Simulation summary

Na15MgRh8F48 in P312
functional: r2SCAN meta-GGA
cell volume per atom: 13.0 Å^3/atom

chalcopyrite CuAlS$_{2}$
functional: r²SCANh
cell volume per atom: 18.4 Å^3/atom
experiment: volume 18.38 Å³/atom (diffraction)

Ca2Ru2Al2B in C2/m
functional: r2SCAN meta-GGA
cell volume per atom: 19.3 Å^3/atom

Pt$_{3}$AuSi in No. 129
functional: r2SCAN meta-GGA
cell volume per atom: 15.8 Å^3/atom

MgZnSnIrSbO8 in P21
functional: HSE06 hybrid DFT
cell volume per atom: 11.9 Å^3/atom